First-principles data

Formula	Space group	System	Method	Remark	Result	experiment
ordered Ge0.5Sn0.5S0.5Se0.5	R3m, no. 160	(0001)-plane biaxial strain: -2%	DFT (LDA)	-	mean atomic volume 22 Å3/atom	-
Au2InGaO4	C2/m	-1% uniaxial strain along [001]	DFT-r2SCAN	-	energy difference ΔE with respect to the unstrained lattice 0.718 meV atom⁻¹; applied uniaxial stress (σ > 0 for tension) -1.726 GPa	-
HfSTe	-	freestanding sheet, in-plane ε_xx = ε_yy = +2%	MS2	doubtful	ionization energy 4.9 eV	-
La2NiTiO6	P4/mmm, no. 123	-	DFT-PBEsol	-	electronic DOS in a window of about ±0.2 eV centered on the Fermi energy 0.202 states/eV per atom; maximum local spin moment 0.065 μ_B; spin polarisation of the electronic states near the Fermi level 5.98 %	La2NiTiO6 (P21/c): ordered moment 2.05 μB (for Ni, 1.5 K, neutron powder diffraction)
ordered AgNaCl1.5Br0.5	Pmm2, no. 25	-	PBEsol+D3(BJ)	-	calculated direct band gap 2.123 eV	-
TiSe2	-	freestanding sheet	PW91	-	electronic DOS in a window of about ±0.2 eV centered on the Fermi energy 0.304 states/eV per atom	-
Ag2Mg2CO	R3m	+1.6% biaxial strain in the (0001) plane	DFT-PBEsol	-	mean atomic volume 15 Å3/atom	-
Fe2NiPtB4	Pm, no. 6	(001)-plane biaxial strain: -3%	DFT-r2SCAN	doubtful	mean atomic volume 9 Å3/atom	-
Mg2ZrO4	Imma, no. 74	-	rigid-ion Morse (force field)	-	wavenumber of the lowest-lying optical phonon at the Brillouin zone centre (negative if imaginary) 139.1 cm-1	-
InAlHf2O6	P4/mmm	-	MACE-MPA-0 (machine-learned potential)	-	mean atomic volume 14 Å3/atom	-
BiGe2SbS5	-	freestanding sheet, at the lattice parameters of InGe2SbS5	DFT-r2SCAN	doubtful	EA 4.6 eV	-
cubic SrSnO3	Pm-3m, no. 221	-	DFT (LDA)	-	arithmetic mean of the Voigt and Reuss shear moduli 99.30 GPa; E_Hill 250.3 GPa; elastic stiffness constant C11 338.9 GPa; elastic stiffness constant C12 91.55 GPa; elastic stiffness constant C44 85.71 GPa	-
CuGaSSe	Cc, no. 9	under an applied pressure of 8 GPa	DFT-PBEsol	-	lattice constant a 7.465 Å; lattice constant b 7.466 Å; c 6.403 Å; calculated density 5.561 g cm⁻³; average distance from each atom to its closest neighbor 2.237 Å; distance from Ga to its farthest first-shell neighbor 2.360 Å	-
Pd2Ni2GeSi3	Pm	-	TPSS	-	electronic DOS in a window of about ±0.2 eV centered on the Fermi energy 0.266 states/eV per atom	-
ordered Ge0.5Sn0.5ZrO3	P4/mmm, no. 123	under an applied pressure of 4 GPa	DFT-PBEsol	-	lattice constant a 4.080 Å; c 8.159 Å; calculated density 5.743 g cm⁻³; average distance from each atom to its closest neighbor 2.202 Å; mean distance between the germanium site and the 12 closest atoms 2.868 Å	-
Ba2SrTi3O9	Cmmm, no. 65	(001)-plane biaxial strain: -0.5%	DFT-PBEsol	-	energy difference ΔE with respect to the unstrained lattice 0.782 meV atom⁻¹; mean in-plane stress σ_∥ (positive = tensile) -1.873 GPa	-
W3Nb3PtAg	Pmmm, no. 47	-	DFT (LDA)	-	mean atomic volume 16 Å3/atom	-
TaNb2WB4	R3m, no. 160	-	PET-OMAD-S (machine-learned potential)	without LO-TO splitting	highest Γ-point phonon frequency 680 cm-1	-
Ba2SnRuO6	Fm-3m	-	SevenNet-l3i5 (machine-learned potential)	-	E_form -1.9 eV atom⁻¹	-
BiTaPI	P3m1, no. 156	-	DFT-PBE	-	electronic DOS in a window of about ±0.4 eV centered on the Fermi energy 0.678 states/eV per atom	-
Sn2GeSi7	Cm	-1% biaxial strain in the (010) plane	GLLB-SC	doubtful	electron effective mass m* 0.27 mₑ	-
Ti2PbC	P63/mmc	-0.75% biaxial strain in the (0001) plane	DFT-PBEsol	-	mean atomic volume 15 Å3/atom	-
Li2H2OS	Pm, no. 6	-	DFT (LDA)	-	E_form -1.3 eV atom⁻¹	-
LiGa3	Pm-3m, no. 221	at the lattice parameters of LuGa3	DFT-r2SCAN	-	Hill-averaged Poisson ratio 0.308; polycrystalline longitudinal sound velocity 3.200 km/s; isotropic aggregate V_S 1.686 km/s; Debye temperature from elastic wave velocities 214.1 K	-
NbSiC2	P3m1	+1% biaxial strain in the (0001) plane	DFT-r2SCAN	-	ε_zz (z normal to the (0001) plane) -0.647 %	-
half-Heusler TiPtGe	-	(111)-plane biaxial strain: -0.5%	DFT-PBEsol	-	mean atomic volume 17 Å3/atom	-
Ba3PbNb2O9	P63/mmc	+0.5% biaxial strain in the (0001) plane	DFT-PBEsol	-	mean atomic volume 17 Å3/atom	-
ThGa2	P6/mmm, no. 191	(0001)-plane biaxial strain: -0.75%	DFT (LDA)	-	mean atomic volume 21 Å3/atom	unstrained ThGa2 (P6/mmm): volume 22.17 Å³/atom (diffraction)
ordered Y2Ga0.5Al0.5As3	P3m1, no. 156	-	DFT-PBEsol	-	electron effective mass m* 0.10 mₑ	-
Mg4CoCu	P6222	-	DFT-PBE	-	E_form 0.0 eV atom⁻¹	-
ordered Cd0.5Zn0.5Te	P3m1, no. 156	-	GW (G0W0 from PBE)	-	calculated direct band gap 1.602 eV	-
BaSi6N8	Imm2	+1% biaxial strain in the (100) plane	HSE06@PBE	-	calculated E_g 4.5 eV	-